First-principles data

cobalt iron boride (CoFeB) (space group No. 46), biaxial ε$_{∥}$ = -0.8%, (001) plane / GGA-PBEsol / atomic volume: 8 A^3/atom
SnCu$_{4}$SiO$_{8}$ (space group No. 10) / MACE-MPA-0 (machine-learned potential) / atomic volume: 11 A^3/atom
Mn-Sn compound Mn$_{3}$Sn (space group No. 194), biaxial ε$_{∥}$ = -1%, (0001) plane / MACE-MPA-0 (machine-learned potential) / atomic volume: 14 A^3/atom
tantalum iodide (Ta$_{2}$I) (space group No. 12) / PW91 / atomic volume: 22 A^3/atom
titanium tantalum aluminum carbide (Ti$_{3}$Ta$_{3}$Al$_{2}$C$_{4}$) (space group No. 164), biaxial ε$_{∥}$ = -1.2%, (0001) plane / MACE-MPA-0 (machine-learned potential) / atomic volume: 13 A^3/atom
Sr2HfTiO6 (space group Fm-3m), +2.4% biaxial strain in the (111) plane / MACE-MPA-0 (machine-learned potential) / atomic volume: 14 A^3/atom
ordered In$_{0.5}$Ga$_{1.5}$O$_{3}$ (space group No. 146), +1.5% uniaxial deformation along [0001] / GFN1-xTB (tight binding) / atomic volume: 11 A^3/atom
YScO3 (space group R-3c), at 3 GPa / GGA-PBEsol / atomic volume: 12 A^3/atom
chromium arsenide (Cr$_{2}$As) (space group No. 129) / LDA / atomic volume: 12 A^3/atom [observed: volume = 13.64 Å³/atom (diffraction)]
Ce-In compound Ce$_{3}$In (space group No. 221) / GGA-PBEsol / atomic volume: 26 A^3/atom
barium zirconium oxide (BaZr$_{3}$O$_{6}$) (space group No. 155) / GGA-PBEsol / atomic volume: 14 A^3/atom
Cd$_{7}$MgSe$_{3}$Te$_{5}$ (space group No. 8) / GGA-PBE / atomic volume: 33 A^3/atom
strontium titanium tin oxide (Sr$_{2}$TiSnO$_{6}$) (space group No. 87), +0.75% uniaxial deformation along [001] / rigid-ion Morse (force field) / atomic volume: 13 A^3/atom
Ti-W-Al compound TiWAl$_{4}$ (space group No. 38) / MACE-MPA-0 (machine-learned potential) / atomic volume: 15 A^3/atom
ordered CaCl$_{1.5}$Br$_{0.5}$ (space group No. 156) / PBE+D3(BJ) / atomic volume: 29 A^3/atom
barium titanium zirconium oxide (Ba$_{3}$Ti$_{2}$ZrO$_{9}$) (space group No. 65), biaxial ε$_{∥}$ = -1.6%, (001) plane / PET-OMat-S+D3(BJ) (machine-learned potential) / atomic volume: 13 A^3/atom